With r2SCAN+rVV10, we obtain for SnNi4SiO8 (No. 216) an atomic volume of 10.1 Å3/atom.

With DFT (PBEsol), we obtain for Zn4CdHf (No. 123) an atomic volume of 16.1 Å3/atom.

Calculations on purple plague (Al2Au) (+2.4% biaxial strain in the (001) plane) with EAM (force field) yield an atomic volume of 19.8 Å3/atom. Experiment gives unstrained Al2Au (Fm-3m) a volume of 18.00 Å³/atom (diffraction).

With SevenNet-0 (machine-learned potential), we obtain for Y3InS6 (R3) an atomic volume of 25.0 Å3/atom.

Calculations on Mg4Na2Cs2As3P (No. 107) (at 2 GPa) with PET-MAD-S 1.6+D3(BJ) (machine-learned potential) yield an atomic volume of 25.6 Å3/atom.

With HSEsol+SOC, we obtain for InAuNiSn (P3m1) an atomic volume of 18.8 Å3/atom.

With r2SCAN meta-GGA, we obtain for ordered ZnSe0.125Te0.875 (No. 156) (-1% biaxial strain in the (10-10) plane) an atomic volume of 27.5 Å3/atom.

Calculations on rhombohedral alite (Ca3SiO5) (+0.5% uniaxial strain along [0001]) with PET-MAD-S 1.6+D3(BJ) (machine-learned potential) yield an atomic volume of 13.5 Å3/atom. In experiments on unstrained Ca3SiO5 (R3m), the volume is 13.10 Å³/atom (diffraction).

With r2SCAN+rVV10, we obtain for Sn2TaZrS4Se4 (No. 12) an atomic volume of 23.2 Å3/atom.

With DFT-LDA, we obtain for ZrTaNb4N6 (P-6m2) an atomic volume of 10.6 Å3/atom.

With r2SCAN meta-GGA, we obtain for Cu2PS4 (I-42m) (-1.2% biaxial strain in the (001) plane) an atomic volume of 19.3 Å3/atom.

With r2SCAN meta-GGA, we obtain for Al5Ir (No. 47) (+2.4% biaxial strain in the (010) plane) an atomic volume of 15.3 Å3/atom.

Calculations on Ta2Sr2O7 (No. 63) with SevenNet-0+D3(BJ) (machine-learned potential) yield an atomic volume of 14.2 Å3/atom. Measurements on Ta2Sr2O7 (Cmc21) find a volume of 13.84 Å³/atom (diffraction).

Calculations on SnS2 (No. 140) with PET-OMat-S (machine-learned potential) yield an atomic volume of 23.0 Å3/atom.

With HSE06+D3(BJ), we obtain for SbScS2Te (No. 8) an atomic volume of 24.3 Å3/atom.

Calculations on InPd2Zr (No. 225) with r2SCAN meta-GGA yield an atomic volume of 17.9 Å3/atom.